Calculated properties

cubic MgSiF6 (Fm-3m)
functional: MS0
conduction-band effective mass: 0.57 mₑ

wurtzite MgTe, +1.5% (0001) biaxial strain
functional: B1WC
volume per atom: 34 Å^3/atom
expt.: unstrained MgTe (P63mc): volume = 32.42 Å³/atom (diffraction)